Calculated properties

Formula & Space group & Case & Functional & Remark & Result & experiment \\
\hline
C7H6Cl4N2O2 & Cc & P = 4 GPa & HSE06+D3 & doubtful: two programs disagree under rVV10 & directionally averaged hole effective mass (harmonic mean) 4.453 m0 & - \\
BaCaBi intermetallic & P4/nmm & - & mBEEF & - & electronic DOS in a window of about ±0.2 eV centered on the Fermi energy 1.488 states/eV per atom & - \\
Y2S2Te & Immm & - & r2SCAN & - & average volume per atom 30 Å3/atom & - \\
ordered Ta1.5Nb0.5Ru & P-1 & - & HSE06 & - & calculated band-gap energy 0.0 eV & - \\
BiSc7O4Te8 & I4mm & - & SevenNet-l3i5 (machine-learned potential) & - & E_form -1.7 eV per atom & - \\
C34H24S2 & C2/c & - & LDA & - & average volume per atom 9 Å3/atom & volume = 10.10 Å³/atom (93 K, diffraction) \\
ScTiCu2Si2 (scandium titanium copper silicide) & P21/m & - & PET-OMAD-S (machine-learned potential) & - & E_form -0.7 eV per atom & - \\
CaVCrB6 (calcium vanadium chromium boride) & Imm2 & (001) in-plane biaxial strain of +0.8% & r2SCAN & - & calculated band-gap energy 0.0 eV & - \\